PbHfSr₂O₆ [P4/mmm, no. 123] | GGA-PBEsol | electron effective mass: 0.20 m0
Ga₂BP₃ [P3m1, no. 156] | SCAN | harmonic average of the effective mass of holes over crystal directions: 0.247 m0
hexagonal CsMgCl3 [P63/mmc], -2.4% biaxial strain in the (0001) plane | SevenNet-l3i5 (machine-learned potential) | E_strain: 3.921 meV atom⁻¹ | average in-plane stress (tensile positive): -0.933 GPa
Cu₂Se (copper(I) selenide) [Pn3̄m, no. 224], at p = 4.5 GPa | GGA-PBE | V/N: 22.5 Å^3/atom; vs measured: Cu2Se (F-43m) at ambient pressure: volume 16.60 Å³/atom (diffraction)